DFT results

V$_{4}$Fe$_{5}$Ga (space group P4/mmm); r²SCAN (remark: doubtful); V/N 12.6 Å³/atom
Ca2V2O7 (space group C2/m); r2SCAN+D3(BJ)-ATM; V/N 14.6 Å³/atom
Pd$_{4}$Cu$_{3}$Sn$_{2}$ (space group C2/m); PBEsol; V/N 14.7 Å³/atom
Sn$_{3}$As$_{2}$S$_{6}$ (space group P$\bar{3}$); MACE-MPA-0 (machine-learned potential); V/N 26.5 Å³/atom
Rb$_{2}$LiCoCl$_{6}$ (space group P$\bar{3}$m1); PBEsol; V/N 24.1 Å³/atom
Pt2Ga3 (space group C2/m); r²SCAN; V/N 16.4 Å³/atom [experiment: Pt2Ga3 (P-3m1): volume 15.95 Å³/atom (diffraction)]
Pt$_{2}$NiZn (space group I4/mmm); r²SCAN; V/N 13.7 Å³/atom
Cs$_{2}$KRbSe$_{6}$ (space group Cm); PET-OMAD-S (machine-learned potential); V/N 33.3 Å³/atom
PdAu$_{2}$Al$_{6}$ (space group Immm); r²SCAN; V/N 17.8 Å³/atom
CaRh$_{2}$Al$_{2}$ (space group P4/mbm); PET-MAD-S 1.6 (machine-learned potential); V/N 16.1 Å³/atom
Co2Ni2Cu3 (space group R-3m); PBEsol; V/N 10.8 Å³/atom
ScInO (space group R-3m); r²SCAN; V/N 17.6 Å³/atom
CdGeAsP (space group I2$_{1}$2$_{1}$2$_{1}$); PBEsol; V/N 23.5 Å³/atom
ScAgO$_{2}$ (space group P6$_{3}$/mmc); r²SCAN; V/N 13.9 Å³/atom
SrPt$_{4}$Sb$_{6}$ (space group C2/c); PBEsol; V/N 24.1 Å³/atom
Ta$_{2}$CoAl$_{3}$ (space group R$\bar{3}$m); MACE-MPA-0 (machine-learned potential); V/N 14.8 Å³/atom
BaCaTe$_{4}$ (space group P4/nbm); PET-MAD-S 1.6 (machine-learned potential); V/N 35.3 Å³/atom
Zr$_{2}$CoGa (space group P2$_{1}$/m); r2SCAN+rVV10; V/N 17.8 Å³/atom
NiTl$_{6}$ (space group P4/mmm); HSE06; V/N 26.7 Å³/atom
Hf$_{2}$Zr$_{3}$Rh$_{3}$ (space group Immm); PBEsol; V/N 18.1 Å³/atom
AgSbSe (space group Pnma); PBEsol; V/N 28.5 Å³/atom
Ga3Al2P2Sb3 (space group Cm); PBEsol; V/N 25.0 Å³/atom
CdSnCl$_{6}$ (space group R$\bar{3}$); MACE-MPA-0 (machine-learned potential); V/N 27.1 Å³/atom
Hg$_{2}$Zn$_{2}$SeTe$_{3}$ (space group P3m1); PET-OMAD-S (machine-learned potential); V/N 29.8 Å³/atom
Au$_{8}$Sn (space group I4/mmm); r²SCAN; V/N 18.1 Å³/atom
Bi$_{3}$SbGe$_{2}$O$_{10}$ (space group P1); r²SCAN; V/N 14.6 Å³/atom
ZrNbTa2Si2 (space group P4mm); GAM; V/N 16.8 Å³/atom
ZrMnIrSi (space group F$\bar{4}$3m); HSE06; V/N 14.3 Å³/atom
Sc$_{5}$Au$_{4}$In (space group P4/mmm); PBEsol; V/N 19.5 Å³/atom
Cd$_{2}$Pb$_{3}$Sn$_{3}$S$_{8}$ (space group Pmm2); PET-OMat-S (machine-learned potential); V/N 24.8 Å³/atom
CsRbAg$_{6}$TeS$_{3}$ (space group Cm); PBEsol; V/N 30.6 Å³/atom
Fr$_{5}$HF$_{4}$ (space group I4/m); HSE06; V/N 30.7 Å³/atom